How well do first-principles methods describe Nd2Ni7P4 (Pmn21)?

Volume: calculated: r²SCAN 13.75 Å³/atom; GGA-PBE 13.91 Å³/atom | experiment: 13.91 Å³/atom (diffraction)